With PBE, we obtain for Mn2CsP2 in I4/mmm, tetragonal a density of states N(E) averaged over approximately EF ± 0.2 eV of 0.648 states/eV per atom, an electron spin polarization in an energy window around EF of -64.40 % and a largest atomic spin magnetic moment of 1.762 Bohr magnetons. As measured, it has an ordered moment of 2.94 μB (for Mn, 3.5 K, neutron powder diffraction).